According to HSE06 hybrid DFT, In₂GaAlP₄ (space group Pm, monoclinic) ([010] axis strained uniaxially by -1%) has a theoretical E_g (direct) of 1.768 eV, a strain energy of 0.818 meV per atom and a longitudinal stress in uniaxial tension (+) or compression (−) of -1.144 GPa.
According to B3LYP, CsLuO₂ (space group P6₃/mmc, hexagonal) has a theoretical E_g (direct) of 4.841 eV.
At the PBEsol+D3(BJ) level, Ga₂Se₃ (space group I4₁md, tetragonal) (+2.4% (001) biaxial strain, out-of-plane dimension fixed) shows a theoretical E_g (direct) of 1.738 eV. When unstrained Ga2Se3 (α, sphalerite, F-43m) is measured, the smallest direct gap is 2.1 eV.
At the PBEsol+D3 level, Mg₂OS (space group Pmmn, orthorhombic) (pressure: 4 GPa) shows a theoretical E_g (direct) of 3.192 eV.
At the PBE0 level, Cu₂ZnSiSSe₃ (space group Cm, monoclinic) (biaxially strained by +1.6% in the (001) plane) shows a theoretical E_g (direct) of 2.341 eV, a strain energy of 2.886 meV per atom and an average of the two in-plane principal stresses (tension taken as positive) of 1.384 GPa.
At the M06-SX level, TeO₃ (space group R-3c, rhombohedral) ([0001] axis strained uniaxially by +1%) shows a theoretical E_g (direct) of 3.342 eV.
According to HSE03, BaMgCO3F2 (space group P63/m) has a theoretical E_g (direct) of 7.552 eV.
At the GLLB-SC level, MoW₃S₈ (space group P-6m2, hexagonal) shows a theoretical E_g (direct) of 2.258 eV. Measurements on Mo0.25W0.75S2 (alloy, P63/mmc) find a band gap of 2.27 eV (1 layer, 300 K, scanning tunnelling spectroscopy).
At the AK13 level, BaCuBiTe₃ (space group P2₁/m, monoclinic) shows a theoretical E_g (direct) of 0.981 eV.
According to DD-r2SCANH, MgBiS₂I (space group C2/m, monoclinic) has a theoretical E_g (direct) of 2.899 eV.
At the mBJ level, CaMgSbH (space group P4/nmm, tetragonal) (at the lattice parameters of CaMgBiH) shows a theoretical E_g (direct) of 1.585 eV.
At the LAK level, Mg₅SSeTe₃ (space group R3m, rhombohedral) shows a theoretical E_g (direct) of 2.502 eV.
According to HSE06 hybrid DFT, ZrPd₂O₆ (space group P-31m, trigonal) has a theoretical E_g (direct) of 2.752 eV.
According to HISS, α-SeO₂ (biaxially strained by -1% in the (001) plane) has a theoretical E_g (direct) of 6.094 eV.
According to HISS, GaIn₆P₂As₅ (space group R3m, rhombohedral) has a theoretical E_g (direct) of 0.847 eV.
According to HSE06 hybrid DFT, BaCaBeSb₂ (space group Cmc2₁, orthorhombic) (biaxially strained by +1.6% in the (100) plane) has a theoretical E_g (direct) of 1.005 eV.
According to B3PW91, SnSi₅ (space group P3m1, trigonal) (biaxially strained by -1.5% in the (0001) plane) has a theoretical E_g (direct) of 1.647 eV.
At the LC-ωPBE level, Ba2SSe (space group R3m) (on the lattice of Sr2SSe) shows a theoretical E_g (direct) of 7.808 eV.
According to r2SCANh, In3Al2As5 (space group R3m) (at 4 GPa) has a theoretical E_g (direct) of 1.499 eV.
At the DFT-LDA level, Li₅TlO₄ (space group P2/m, monoclinic) shows a theoretical E_g (direct) of 2.198 eV.
According to SCAN+rVV10, KLi2SeCl (space group I4mm) has a theoretical E_g (direct) of 3.417 eV.
According to r2SCANh, Mg2SiO4 (space group P-3m1) (+2.4% uniaxial strain along [11-20]) has a theoretical E_g (direct) of 6.433 eV. In the lab, unstrained Mg2SiO4 (Pnma) shows an optical gap of 8.4 eV (optical absorption and reflectivity).
According to DSH, MgZn₃Se₄ (space group Pm, monoclinic) has a theoretical E_g (direct) of 3.288 eV.
At the rMS-RPBEl level, Re4S4Te3Se (space group R3m) (+0.5% biaxial strain in the (0001) plane) (remark: doubtful: the gap is so narrow that the bands may be crossed or inverted) shows a theoretical E_g (direct) of 0.637 eV.
At the GGA-PBEsol level, CdZnSe₂ (space group P-4m2, tetragonal) (biaxially strained by -1% in the (001) plane) shows a theoretical E_g (direct) of 0.696 eV. Experimentally, unstrained CdZnSe2 (alloy, F-43m) has a band gap of 2.1 eV (experimental value quoted from Adachi's 2009 compilation).
According to HSE06 hybrid DFT, alpha-ZnP₂ (space group P4₃2₁2, tetragonal) has a theoretical E_g (direct) of 2.328 eV. Experimentally, ZnP2 (P43212) has a smallest direct gap of 2.46 eV (at an unstated temperature).
At the WC level, SiGe (space group R-3m, rhombohedral) shows a theoretical E_g (direct) of 0.426 eV.
According to HISS+SOC, RbKP2F8 (space group C2) (on the lattice of RbKAs2F8) has a theoretical E_g (direct) of 7.164 eV.
At the HSE06 hybrid DFT level, AgAuAl₂O₄ (space group P-6m2, hexagonal) shows a theoretical E_g (direct) of 2.693 eV.
At the HSE06 hybrid DFT level, NaRhSe₂ (space group R-3m, rhombohedral) shows a theoretical E_g (direct) of 1.859 eV.
At the HSE06 hybrid DFT level, Ge₂Bi₂S₅ (space group R3m, rhombohedral) shows a theoretical E_g (direct) of 0.321 eV.
According to r2SCAN meta-GGA, MgHgSi₂As₄ (space group I-4, tetragonal) (at the lattice parameters of MgHgSi₂P₄) has a theoretical E_g (direct) of 1.675 eV.